Simulation summary

compound & symmetry & case & expt. & method & remark & ionization energy [eV] \\
\hline
Zn₄HgSe₃Te₂ & R3m & (112̄0) facet, thickness t = 8.3 Å & - & DFT-HSE06 & - & 5.77 \\
Ga2AlN3 & P3m1 & (11-20) surface, 8.0 Å film & - & DFT-HSE06 & - & 6.38 \\
MoW₂S₃Se₃ & Cm & two-dimensional structure, 1-layer-thick film & - & HSE06@PBE & doubtful & 5.47 \\
Al₂MgH₈ & P3̄m1 & two-dimensional structure, 3 monolayers & - & PBEsol+D3(BJ) & - & 7.59 \\
GeSiO₄ & C222₁ & (110) facet, thickness t = 5.0 Å & - & revTPSS & - & 8.49 \\
TiZrO₄ & P2₁/m & (010) facet, thickness t = 5.4 Å & - & DFT-PBEsol & - & 7.36 \\
ZnNaSb & P4/nmm & (100) facet, thickness t = 11.0 Å & - & r2SCAN+D3(BJ) & - & 3.69 \\
ZnTe & - & (110) facet, thickness t = 17.5 Å & ionisation energy = 5.75 eV ((110) face) & DFT-PBEsol & - & 5.21 \\